First-principles data

Formula; Symmetry; experiment; Theory; Result
BaSbO₃; No. 148; BaSbO3 (breathing-distorted cubic perovskite, Fm-3m): smallest direct gap 2.54 eV (powder, 300 K, diffuse reflectance spectroscopy); r²SCAN; "calculated E_g^dir 2.13 eV; calculated E_g^SOC 1.04 eV"
Ba₃AgIn₂; No. 65; -; r²SCAN; "width of the photon-energy range with hyperbolic dispersion 0.00 eV; interband ε_2 averaged over 800–2500 nm 28"
BaPtAs₂; No. 10; -; r2SCAN+rVV10; "lightness (L*) 70; CIELAB a* 4; CIELAB b* (+ yellow, − blue) 3; metric chroma C*_ab 5"
NiTeSe₂; No. 4; -; r2SCAN+rVV10; "Se 4p orbital occupancy per atom 4.5; mean energy of the filled selenium 4p states measured from the valence band edge -3.36 eV"
C₃₆H₂₆Cl₂N₂O₈; No. 2; -; r2SCAN+rVV10; formation energy per atom -0.23 eV per atom
BiZr2Se6; C2/m; -; r2SCAN+rVV10; compression modulus 35 GPa
CaY₂Pd₃; No. 123; -; r²SCAN; worst-axis resistivity scaling figure of merit ρ_0 × λ 12.6 ×10⁻¹⁶ Ω m²
EuNi₂Sb₂; No. 139; -; r²SCAN; "zz component of the Eu electric-field-gradient tensor in its principal axis system -2.44 ×10²¹ V/m²; (V_xx − V_yy)/V_zz at the Eu site 0.00; unsigned quadrupole coupling constant (QCC) of Eu 53.2 MHz; highest zero-field quadrupole resonance frequency of the Eu nuclei 16.0 MHz; zz component of the Ni electric-field-gradient tensor in its principal axis system 0.60 ×10²¹ V/m²; (V_xx − V_yy)/V_zz at the Ni site 0.00"